Calculated properties

* tetragonal Bi4Ti3O12, at 2.5 GPa: r²SCAN atomic volume 12.4 Å^3/atom [measured: Bi4Ti3O12 (Fmmm) at ambient pressure: volume 12.97 Å³/atom (diffraction)]
* Mg4Ta2Ni3Pd3 (P4/mmm, #123): PET-OMat-S (machine-learned potential) (remark: without LO-TO splitting) highest-frequency Γ mode without LO–TO splitting 340 cm⁻¹
* 6R-TaS2 (R3m): rev-vdW-DF2 a 3.335 Å, lattice parameter c 35.54 Å, ρ_calc 7.133 g/cm^3, avg. NN distance rNN 2.474 Å [measured: a = 3.335, c = 35.85 Å (hR6, hexagonal cell); TaS2 (phase not stated): density 6.9 g/cm³]
* beta-NaFeO2-type MgSiN2: WC electron effective mass m* 0.37 mₑ